Computed values

Se (Cmme); r2SCAN+D3(BJ); calculated bandgap energy 0.8 eV; vs experimental value: Se (P3121): band gap = 1.85 eV
SnGeSi6 (Pmm2), under +4.5% shear between [010] and [001]; r2SCAN meta-GGA; calculated minimum direct band gap 0.456 eV
Cu2Al3 (I4/mmm); optB88-vdW; D(E) averaged from about 0.2 eV below to about 0.2 eV above EF 0.340 states/eV per atom
In2Si2S3O3 (P1), uniaxial strain ∥ [001]: -1%; HSE06 hybrid DFT (remark: without LO-TO splitting); ω_max(Γ) 888 cm^-1
AuSnAs (P3m1); DFT (PBEsol); V/N 21 Å³/atom
hexagonal CsVCl3 (P63/mmc); DFT-LDA (remark: not the ground state; without LO-TO splitting); ω_max(Γ) 351 cm^-1
GeScSbSe (P3m1); rVV10; softest optical mode frequency at q = 0 (negative if unstable) 19.75 cm^-1
ceria (CeO2); optPBE-vdW; V/N 14 Å³/atom; vs experimental value: volume = 13.19 Å³/atom (295 K, diffraction)
P2S3 (Pnma); rVV10; V/N 21 Å³/atom
Nb2MnVPt4 (Cmmm); DFT (PBEsol); net magnetization 0.3 μ_B/atom
MoWO6 (Cmm2); r2SCAN meta-GGA (remark: doubtful); harmonic average of the effective mass of holes over crystal directions 1.678 m_0
rock-salt NbC (Fm-3m); SOGGA; V/N 11 Å³/atom; vs experimental value: volume = 11.16 Å³/atom (diffraction)
Cd2Mg2SSe3 (Amm2); DFT (PBEsol); harmonic average of the effective mass of holes over crystal directions 0.365 m_0; Hill shear modulus 15.63 GPa; polycrystalline Young's modulus (Hill) 42.58 GPa; ν_VRH 0.362; polycrystalline longitudinal elastic wave velocity vl 4.103 km/s
Pb3P4 (P-43m); DFT (PBEsol); V/N 26 Å³/atom
RbAuF6 (R-3); DFT-LDA (remark: doubtful: it includes the strain energy of another functional's geometry); enthalpy of formation -1.7 eV atom⁻¹
BaSrBiF (P4/nmm); DFT (PBEsol) (remark: doubtful); me* 0.61 m_0
Sc2Au2CuAg (I4/mmm); r2SCAN+SOC; V/N 17 Å³/atom
MgTe (R-3m), uniaxial strain ∥ [11-20]: -3%; r2SCAN+D3(BJ); c-axis lattice parameter 21.38 Å; mass density 3.889 g/cc; avg. NN distance rNN 2.765 Å; smallest first-neighbour distance of magnesium 2.765 Å; distance from Mg to its farthest first-shell neighbor 2.884 Å; strain averaged over the two transverse directions 0.972 %; vs experimental value: unstrained MgTe (wurtzite, P63mc): density = 3.85 g/cm³
Hf2Ti2Se3S5 (P1); HSE06 hybrid DFT (remark: doubtful: it includes the strain energy of another functional's geometry); enthalpy of formation -1.5 eV atom⁻¹
Mg2RuGa3 (R-3m); HSE06 hybrid DFT; D(E) averaged from about 0.2 eV below to about 0.2 eV above EF 0.277 states/eV per atom
K2Cd2OSe2 (C2/m), -3% biaxial strain in the (010) plane; HSE06 hybrid DFT; lattice constant a 12.77 Å; lattice parameter b 4.304 Å; c-axis lattice parameter 7.384 Å; mass density 4.575 g/cc; avg. NN distance rNN 2.472 Å; smallest first-neighbour distance of oxygen 2.091 Å
BaAg2SnS2Se2 (C2), +2% (001) biaxial strain; DFT (PBEsol); V/N 26 Å³/atom
Fe3Si4 (I4/mmm); DFT (PBEsol); enthalpy of formation -0.5 eV atom⁻¹
Al6N2P3As (P3m1); WC; enthalpy of formation -0.6 eV atom⁻¹
Rb3InH6 (Fm-3m); DFT (PBEsol); enthalpy of formation -0.1 eV atom⁻¹
InGaAl2Sb4 (P-4m2); DFT (PBEsol); elastic stiffness constant C13 38.07 GPa; elastic stiffness constant C33 74.74 GPa; elastic stiffness constant C44 33.88 GPa; ν_VRH 0.274; hardness (Vickers, empirical estimate) 4.054 GPa; polycrystalline longitudinal elastic wave velocity vl 4.173 km/s
TaNbCN (P-6m2); DFT (PBEsol); bulk elastic modulus 320 GPa
Cd3ZnSe3Te (Pm); HSE06 hybrid DFT; V/N 29 Å³/atom
Ta2Nb3VAsP5 (Cm); AM05 (remark: doubtful: it includes the strain energy of another functional's geometry); Ta2Nb4AsP5–Ta2V4AsP5 mixing energy (Cm endmembers as reference) 16.38 meV per atom
W3Mo3Al2 (R32); rev-vdW-DF2; V/N 15 Å³/atom
Si (C2/m), uniaxial strain ∥ [100]: +2%; SCC-DFTB (tight binding); V/N 21 Å³/atom; vs experimental value: unstrained Si (Fd-3m): volume = 20.02 Å³/atom (diffraction)
NbS2IBr (P-1); HSE06+D3(BJ); calculated minimum direct band gap 2.248 eV